Calculated properties

Formula	Symmetry	Case	Method	Remark	Result	lab value
Mo3Si5C8	P3m1	-	DFT-PBEsol	-	formation enthalpy 0.16 eV per atom	-
silyl fluoride	P2$_1$/c	+0.75% shear strain between [001] and [010]	TASK	doubtful	orientationally averaged effective hole mass (harmonic average) 3.034 m₀	-
NiPd$_3$Ge$_4$ (nickel palladium germanide)	Pm	-	DFT (LDA)	-	computed bandgap energy 0.00 eV	-
CsPbSb	P63mc	-	DFT-r2SCAN	-	volume 43.9 A^3/atom	-
Ga5AlB2N8	P3m1	at 12 GPa	DFT-PBEsol	-	computed E$_g$^dir 2.844 eV	-
BiGaWO6	P312	-	PET-OMAD-S+D3(BJ) (machine-learned potential)	-	C44 68.14 GPa; Poisson's ratio (Voigt–Reuss–Hill average) 0.310; polycrystalline longitudinal elastic wave velocity v$_l$ 5.182 km/s; transverse wave speed c$_T$ in a polycrystalline solid 2.719 km/s; Θ$_D$ (elastic) 390.7 K	-
technetium(VI) fluoride	R-3	at 1 GPa	rVV10	-	density of states within about 0.2 eV of the Fermi energy 1.671 states/eV per atom	-
Ti$_2$MnRh$_2$CoAl$_2$	P-4m2	-	N12	-	computed bandgap energy 0.00 eV	-
In$_4$GaScN$_6$ (indium gallium scandium nitride)	P3	-	SevenNet-l3i5+D3(BJ) (machine-learned potential)	-	Hill shear modulus 49.99 GPa; Young's modulus (Voigt–Reuss–Hill average) 133.6 GPa; C11 208.2 GPa; C12 114.4 GPa; C13 91.33 GPa; C33 217.0 GPa	-
CsKIn$_2$F$_6$ (cesium potassium indium fluoride)	R3	+2.4% biaxial strain in the (10-10) plane	DFT-PBEsol	-	total energy per atom referenced to zero strain 0.740 meV/atom; direction-averaged in-plane stress σ$_{ip}$ (positive for tension) 0.738 GPa	-
HfPdNiGa	F-43m	on the lattice of TiPdNiGa	DFT-HSE06	-	density of states within about 0.2 eV of the Fermi energy 0.430 states/eV per atom; highest spin moment of any atom 0.000 Bohr magnetons	-
HgSn4S2Te3	I4/mmm	-	PET-OMat-S (machine-learned potential)	-	softest optical mode frequency at q = 0 (negative if unstable) -93.23 1/cm	-
La$_3$CoAlS$_7$ (lanthanum cobalt aluminum sulfide)	P6$_3$	spins ferromagnetic	DFT-r2SCAN	-	lattice parameter a 10.12 Å; lattice parameter c 6.161 Å; crystal density 4.419 g cm⁻³; mean nearest-neighbor separation 2.464 Å	-
Cd3HgSeS3	Ima2	-	Stillinger-Weber (force field)	-	volume 25.6 A^3/atom	-
MgY2Zn2Cd2	P-1	P-1 order with 43% unlike pairs	DFT-PBEsol	-	volume 21.5 A^3/atom	-
K$_2$TaBr$_6$ (potassium tantalum bromide)	Fm-3m	-	PET-MAD-S 1.6 (machine-learned potential)	without LO-TO splitting	top zone-centre optical mode 213 1/cm	-
Ti3Al	P63/mmc	+1.8% shear strain between [1-100] and [0001]	DFT-PBEsol	-	total energy per atom referenced to zero strain 1.023 meV/atom; shearing stress 1.135 GPa	-
intermetallic Sr$_6$Pt$_2$Au	P-31m	-2.4% biaxial strain in the (0001) plane	MS-PBEl	-	total energy per atom referenced to zero strain 6.906 meV/atom; direction-averaged in-plane stress σ$_{ip}$ (positive for tension) -1.133 GPa	-
intermetallic Ti$_2$MoSn	P4$_2$/mmc	-	TM	doubtful: it includes the strain energy of another functional's geometry	formation enthalpy -0.30 eV per atom	-
C$_4$H$_{20}$B$_4$Cl$_2$N$_2$O$_6$	P-1	+1.6% uniaxial strain along [010]	PET-OMat-S+D3(BJ) (machine-learned potential)	-	volume 9.6 A^3/atom	-
WTiCSi	R3m	-	PET-MAD-S 1.6 (machine-learned potential)	-	softest optical mode frequency at q = 0 (negative if unstable) 177.8 1/cm	-
intermetallic V$_8$W	I4/mmm	-	DFT-PBEsol	-	C33 322.3 GPa; C44 34.44 GPa; Poisson's ratio (Voigt–Reuss–Hill average) 0.388; polycrystalline longitudinal elastic wave velocity v$_l$ 5.801 km/s; transverse wave speed c$_T$ in a polycrystalline solid 2.484 km/s; Θ$_D$ (elastic) 353.2 K	-
Ga$_2$SeS	P2$_1$/m	-	rev-vdW-DF2	-	bulk modulus K 31 GPa	-
KZnInCl$_6$ (potassium zinc indium chloride)	P312	-	SevenNet-0 (machine-learned potential)	-	Hill shear modulus 6.20 GPa; Young's modulus (Voigt–Reuss–Hill average) 16.43 GPa; C11 34.63 GPa; C12 17.01 GPa; C13 8.97 GPa; C33 16.18 GPa	-
Y$_3$In$_2$N$_5$ (yttrium indium nitride)	Immm	-	DFT-PBEsol	-	computed bandgap energy 0.89 eV	-
MgCd$_2$Hg$_2$Te$_5$ (magnesium cadmium mercury telluride)	C2/m	at 8 GPa	DFT-r2SCAN	-	lattice parameter a 13.72 Å; unit cell dimension b 4.100 Å; lattice parameter c 10.11 Å; crystal density 8.569 g cm⁻³; mean nearest-neighbor separation 2.881 Å; minimum first-shell coordination distance d$_{min}$ of Cd 2.910 Å	-
wurtzite GaP	P63mc	at 2 GPa	DFT-HSE06	-	volume 19.9 A^3/atom	GaP (F-43m) at ambient pressure: volume 20.24 Å³/atom (diffraction)
Ba$_4$Al$_6$O$_{12}$Te	I-43m	on the lattice of Sr4Al6O12Te	DFT-HSE06	-	CBM effective mass 0.38 m₀	-
Ni$_2$Se (nickel selenide)	Cmcm	-2% uniaxial strain along [001]	DFT-HSE06	-	density of states within about 0.2 eV of the Fermi energy 0.535 states/eV per atom	-
YTeCl	-	sheet	DFT-r2SCAN	-	average two-dimensional elastic modulus E$_{2D}$ 35.02 N/m	-
Li2TeCl6	P-31m	+1.5% uniaxial strain along [1-100]	SevenNet-l3i5+D3(BJ) (machine-learned potential)	-	total energy per atom referenced to zero strain 0.648 meV/atom; σ$_{uniaxial}$ (tensile > 0) 0.576 GPa	-
ZnMn2CrO6	R3	-	PBEsol+DMFT	-	largest local d moment surviving at long times in the paramagnet 3.751 Bohr magnetons; max. instantaneous d moment 3.857 Bohr magnetons	-